{"formula": "Mg2TiO3(TeO3)", "sg": "P-3", "xc": "r2SCAN+rVV10", "computed bandgap [eV]": 3.69}
{"formula": "KAlSiO4", "sg": "R-3m, #166", "xc": "r2SCAN+rVV10", "computed bandgap [eV]": 5.01}
{"formula": "Mn2CdP2", "sg": "P-3m1, #164", "xc": "r2SCAN", "computed bandgap [eV]": 0.32}
{"formula": "CsVMoO6", "sg": "Imma", "xc": "HSE06", "computed bandgap [eV]": 2.66}
{"formula": "BaCu2GeSe4", "sg": "P3221", "xc": "HSEsol", "computed bandgap [eV]": 1.72, "measured": "band gap 1.88 eV (powder)"}
{"formula": "CeRuSi", "sg": "P4/nmm, #129", "xc": "PBE", "computed bandgap [eV]": 0.00, "measured": "band gap 0 eV (a metal, no gap)"}
{"formula": "Ca3Ni9Zn4In2", "sg": "Cmmm, #65", "xc": "r2SCAN", "computed bandgap [eV]": 0.00}
{"formula": "BeScSiO4(OH)", "sg": "P2_1/c, #14", "xc": "r2SCAN+rVV10", "computed bandgap [eV]": 5.17}